Q: What does PBEsol give for Al$_{2}$CO (space group I$\bar{4}$2d) (-2% [100] uniaxial strain) (remark: without LO-TO splitting)?
A: The maximum zone-center phonon frequency (no LO-TO splitting) is 808 cm⁻¹.

Q: What does PBEsol give for Hf$_{4}$CN$_{3}$ (space group Cmmm)?
A: The DOS within ~0.2 eV of E$_{F}$ is 0.268 states/eV per atom.

Task: estimate the vdW-DF result for PtCu$_{2}$Al (space group P4/mmm).
Answer: DOS within ~0.2 eV of E$_{F}$ 0.389 states/eV per atom and mean Fermi velocity ⟨v$_{F}$⟩ 7.049 10⁵ m/s

Task: estimate the LDA result for Hf5Pt3 (space group P-4m2) (+1% uniaxial strain along [001]).
Answer: DOS within ~0.2 eV of E$_{F}$ 0.693 states/eV per atom, E(ε) − E(0) 1.801 meV atom⁻¹ and σ$_{uniaxial}$ (tensile > 0) 3.130 GPa

Q: What does MGGAC give for Ca$_{3}$Ti$_{2}$O$_{7}$ (space group I4/mmm)?
A: The computed bandgap is 2.62 eV.
As measured, Ca3Ti2O7 (Cmc21) has a band gap of 3.94 eV (single crystal, 300 K, optical absorption).

Q: What does r2SCAN give for NaO2Cl (space group C2/c)?
A: The minimum optical phonon frequency ω$_{min}$ at the Γ point (imaginary modes negative) is 78.78 cm⁻¹, the orientationally averaged electronic relative permittivity ε$_{r}$,∞ is 2.547 and the isotropically averaged refractive index n(λ → ∞) is 1.596.

Q: What does revTPSS give for Mg$_{2}$Zr$_{2}$Al (space group I4/mmm)?
A: The ΔH$_{f}$ is -0.20 eV atom⁻¹.

Task: estimate the HSE06 result for AlIn3S6 (space group Cm).
Answer: atomic volume 29.3 Å3/atom

Task: estimate the r2SCAN result for In$_{3}$Ga$_{3}$Al$_{2}$P$_{8}$ (space group R3m).
Answer: ΔH$_{f}$ -0.49 eV atom⁻¹

Q: What does PBEsol give for Ga$_{2}$AlBP$_{4}$ (space group P3m1) ((10$\bar{1}$0) biaxial strain, ε$_{∥}$ = +3%, ε$_{⊥}$ = 0)?
A: The E(ε) − E(0) is 23.21 meV atom⁻¹ and the mean in-plane stress σ$_{∥}$ (positive = tensile) is 6.429 GPa.

Q: What does MS-PBEl give for 1T-SiTe$_{2}$ ((0001) in-plane biaxial strain of +2.4%)?
A: The DOS within ~0.2 eV of E$_{F}$ is 0.476 states/eV per atom and the mean Fermi velocity ⟨v$_{F}$⟩ is 3.964 10⁵ m/s.

Q: What does r2SCAN give for ScTaP$_{2}$ (space group I4$_{1}$/amd)?
A: The ΔH$_{f}$ is -1.13 eV atom⁻¹.

Task: estimate the r2SCAN result for Nb2Pt (space group I4/mcm) (at 9 GPa).
Answer: relative volume variation -3.679 %

Task: estimate the rev-vdW-DF2 result for In$_{2}$Au$_{3}$As$_{5}$ (space group R3m).
Answer: DOS within ~0.2 eV of E$_{F}$ 0.558 states/eV per atom

Q: What does r2SCAN give for LiBeAs (space group P4/nmm)?
A: The computed bandgap is 1.42 eV.

Task: estimate the DD-r2SCANH result for Sr$_{4}$Po$_{3}$S (space group Pm$\bar{3}$m).
Answer: computed bandgap 3.02 eV

Q: What does r2SCAN+D3(BJ) give for TiTe$_{3}$ (space group P2$_{1}$/m) (under 8 GPa pressure)?
A: The DOS within ~0.2 eV of E$_{F}$ is 0.343 states/eV per atom.

Q: What does r2SCAN give for SrIn$_{2}$ (space group P4/nmm) (remark: doubtful: two programs disagree under PBEsol)?
A: The ρ$_{0λ}$ along c is 289.2 10⁻¹⁶ Ω m².

Task: estimate the PBEsol+D3(BJ) result for RbLi5Bi2 (space group P3m1).
Answer: minimum optical phonon frequency ω$_{min}$ at the Γ point (imaginary modes negative) 27.84 cm⁻¹

Task: estimate the HSE06 result for Ta5V (space group Cmmm) (+1.5% biaxial strain in the (010) plane).
Answer: minimum optical phonon frequency ω$_{min}$ at the Γ point (imaginary modes negative) 70.97 cm⁻¹

Task: estimate the PET-OMat-S (machine-learned potential) result for In2AlSb3 (space group C2221).
Answer: lattice thermal conductivity at room temperature, averaged over x, y and z 8.758 W/(m K) and average κ$_{L}$ at room temperature (isotopically pure) 8.792 W/(m K)

Task: estimate the r2SCAN result for HfPdIn (space group Cmcm).
Answer: lattice constant a 4.440 Å, lattice parameter b 11.42 Å, lattice parameter c 4.495 Å, mass density 11.65 g/cc and average nearest-neighbor distance ⟨d$_{NN}$⟩ 2.790 Å

Task: estimate the r2SCAN+SOC result for ScAuAg (space group I4mm) (ε = +2% along [110], all other strain components zero).
Answer: computed bandgap 0.00 eV

Task: estimate the PBEsol result for CaPdNiP$_{2}$ (space group I$\bar{4}$m2).
Answer: elastic tensor component C$_{33}$ 232.4 GPa, elastic tensor component C$_{44}$ 71.28 GPa, free-carrier plasma energy averaged over all directions 4.812 eV, Drude plasma frequency for light polarized in the basal plane 4.307 eV, free-carrier plasma energy in the c direction 5.690 eV and orientationally averaged ρλ figure of merit 12.26 10⁻¹⁶ Ω m²